DFT results

crystal	space group	case	functional	theoretical minimum direct energy gap [eV]	measured
Mg1 Pb1 S2(010) surface	Pmmn	t_film = 8.5 Å	HSE06@PBE	2.196	-
rutile-type ZrO2	P42/mnm	(001) surface, 6.5 Å film	HSE06@PBE	6.005	bulk ZrO2 (monoclinic, P21/c): smallest direct gap 5.3 eV (electron energy loss spectroscopy)
Al1 As2 In2 P1(010) surface	Cm	t_film = 8.4 Å	r2SCAN	1.611	-
α-Al2O3	-	-	PBEsol	5.989	band gap 8.7 eV (α, single crystal)
ordered InSe0.5S0.5	P-3m1	two-dimensional (2D) nanosheet, 2-layer slab	HSE06@PBE	1.946	-
Cl1 K1	-	(110)-oriented film, ~11 Å thick	PBE0@PBE	6.304	-
rhombohedral GeSe	R3m	sheet, 1 layer	LDA (VWN)	2.433	GeSe (Pnma): smallest direct gap 1.52 eV (nanostructure, 4 layers, diffuse reflectance)
scrutinyite-type SnO2(001) surface	-	t_film = 5.3 Å	LAK	1.458	SnO2 (Pbcn): band gap 3.74 eV (film, optical transmission)